Calculated properties

formula & space group & system & observed & functional & remark & result \\
\hline
tetragonal Mg3H2Cl4 & I4/mmm, no. 139 & (100) surface plane, 14.6 Å thick & - & r2SCAN+D4 & doubtful: it includes the strain energy of another functional's geometry & specific surface energy 0.2 J m⁻² \\
monoclinic In2GaAsP2 & Cc, no. 9 & - & - & DFT (PBEsol) & - & calculated band-gap energy 0.5 eV \\
rhombohedral Ti8C5 & R-3m, no. 166 & N incorporated on the C sublattice (site 2 of 3), site fraction 1/20 & - & DFT (r2SCAN) & - & energy of substitution -2.1 eV \\
trigonal Mg3Zn2CdTe6 & P31m, no. 157 & - & - & DFT (r2SCAN) & - & volume per atom 32 Å^3/atom \\
RhCuAl4 & I422 & (100) surface, 8.9 Å film & - & DFT (LDA) & doubtful & near-Fermi-level density of states (DOS, window half-width ≈ 0.2 eV) 0.400 states/eV per atom \\
GeSe2 & P-3m1 & sheet, 1 layer & - & PBE+D3(BJ) & - & mean nearest-neighbour distance 2.571 Å; height difference Δz between the highest and lowest atoms 3.047 Å; a-axis length 3.586 Å \\
HfZrS2Te2 & Pm & - & - & DFT (LDA) & - & near-Fermi-level density of states (DOS, window half-width ≈ 0.2 eV) 0.224 states/eV per atom \\
rock-salt BaS & - & P incorporated on the S sublattice, site fraction 1/16 & - & DFT (PBEsol) & - & a-axis length 6.370 Å; average nearest-neighbor distance at the 6-coordinate dopant site 3.218 Å; relative change in volume per atom 0.399 % \\
tetragonal Sc2AlRu & P4/mmm, no. 123 & - & - & PET-OMat-S (machine-learned potential) & - & volume per atom 18 Å^3/atom \\
trigonal CdHgSSe & P3m1, no. 156 & (11-20) surface plane, 4.2 Å thick & - & DFT (r2SCAN) & - & ionization energy 6.0 eV \\
hexagonal AgAl & P-6m2, no. 187 & (11-20) surface plane, 5.9 Å thick & - & PET-MAD-S 1.6 (machine-learned potential) & - & specific surface energy 1.0 J m⁻² \\
monoclinic ordered InSe0.75S0.25 & C2/m, no. 12 & ultrathin sheet, 2 ML & - & PBE+D3(BJ) & - & directionally averaged hole effective mass (harmonic mean) 2.721 m₀ \\
orthorhombic ordered Hf0.5Zr0.5Si & Pmn21, no. 31 & - & - & PET-OMAD-S (machine-learned potential) & - & E_form -1.0 eV/atom \\
rhombohedral Sn3PtSe8 & R-3m, no. 166 & - & - & WC & - & electron effective mass m* 0.50 m₀ \\
cubic perovskite CsCdF3 & Pm-3m, no. 221 & - & - & DFT (PBE) & - & calculated largest energy gap near the Fermi level 3.211 eV; calculated energy separation between the highest filled and lowest empty states 3.211 eV \\
orthorhombic GeSi4C & Imm2, no. 44 & neutral C-site vacancy, calculated in a cell of 30 atoms & - & GFN1-xTB (tight binding) & - & near-Fermi-level density of states (DOS, window half-width ≈ 0.4 eV) 0.217 states/eV per atom \\
3C-Ag & - & - & volume = 17.06 Å³/atom (diffraction) & DFT (r2SCAN) & - & volume per atom 17 Å^3/atom \\
orthorhombic PtPdGeSi & Pmc21, no. 26 & - & - & DFT (PBE) & - & E_form -0.5 eV/atom \\
trigonal Na2LiGa3S3Se3 & P31m, no. 157 & (10-10) surface plane, 5.6 Å thick & - & PBE+D3(BJ) & doubtful: it includes the strain energy of another functional's geometry & specific surface energy 0.4 J m⁻² \\
LaYAl2O6 & R32 & - & - & DFT (PBEsol) & - & volume per atom 10 Å^3/atom \\
orthorhombic Ti4SnGeO12 & C222, no. 21 & - & - & DFT (PBEsol) & - & average distance from Ge to its 4 nearest neighbors 1.747 Å \\
orthorhombic Ta2W & Fmmm, no. 69 & (100) surface plane, 6.4 Å thick & - & DFT (PBEsol) & - & specific surface energy 3.6 J m⁻² \\
monoclinic Zr5C2N3 & C2/m, no. 12 & - & - & DFT (r2SCAN) & - & near-Fermi-level density of states (DOS, window half-width ≈ 0.2 eV) 0.261 states/eV per atom \\
orthorhombic KAuS & Cmcm, no. 63 & (100) surface plane, 12.5 Å thick & - & DFT (r2SCAN) & - & electron affinity χ 2.2 eV \\